PET-MAD-S 1.6 (machine-learned potential) run on Cu5Au in C2/m (remark: without LO-TO splitting) finished: ω_max(Γ) = 229 cm⁻¹
DFT-PBEsol run on Cs2NaInH6 in Fm-3m (remark: without LO-TO splitting) finished: ω_max(Γ) = 1327 cm⁻¹
Stillinger-Weber (force field) run on Cd6Zn2Se5Te3 in P3m1 (remark: without LO-TO splitting) finished: ω_max(Γ) = 300 cm⁻¹
DFT-HSE06 run on C54-TiSi2, uniaxial [100] strain of +1.2% (remark: without LO-TO splitting) finished: ω_max(Γ) = 447 cm⁻¹
PET-OMAD-S (machine-learned potential) run on ZrPtIn in F-43m (remark: without LO-TO splitting) finished: ω_max(Γ) = 169 cm⁻¹
DFT-PBEsol run on CaMg2Ga2N4 in Cm (remark: without LO-TO splitting) finished: ω_max(Γ) = 732 cm⁻¹
DFT-HSE06 run on NaAgMgSiTe4 in I-4 (remark: without LO-TO splitting) finished: ω_max(Γ) = 360 cm⁻¹
DFT-PBEsol run on Li6OTe2 in P-3m1 (remark: without LO-TO splitting) finished: ω_max(Γ) = 523 cm⁻¹
rVV10 run on ZrW2O8 in P-3m1 (remark: doubtful: it relaxed to a cell whose proportions differ from the given one's by over 8%; without LO-TO splitting) finished: ω_max(Γ) = 1002 cm⁻¹ [experiment: ZrW2O8 (P213): highest zone-centre phonon 1030 cm⁻¹ (powder, 298 K, Raman)]
DFT-PBEsol run on TiCuSiP in P4/nmm (remark: without LO-TO splitting) finished: ω_max(Γ) = 403 cm⁻¹
SevenNet-0 (machine-learned potential) run on Hf2RhAu3 in P4mm, uniaxial [110] strain of -1% (remark: without LO-TO splitting) finished: ω_max(Γ) = 159 cm⁻¹
r²SCAN+D3(BJ) run on Tl3Ga3SeS2Te3 in P1 (remark: without LO-TO splitting) finished: ω_max(Γ) = 343 cm⁻¹
DFT-r2SCAN run on Cs2AgCl in P4/mmm (remark: without LO-TO splitting) finished: ω_max(Γ) = 106 cm⁻¹
DFT-PBEsol run on Na2LiBi in P63/mmc (remark: without LO-TO splitting) finished: ω_max(Γ) = 297 cm⁻¹
rVV10 run on Pt5S3Se5Te2 in P3m1, at p = 4 GPa (remark: without LO-TO splitting) finished: ω_max(Γ) = 291 cm⁻¹
PET-OMAD-S (machine-learned potential) run on Ta2NbAsB2 in Amm2 (remark: without LO-TO splitting) finished: ω_max(Γ) = 553 cm⁻¹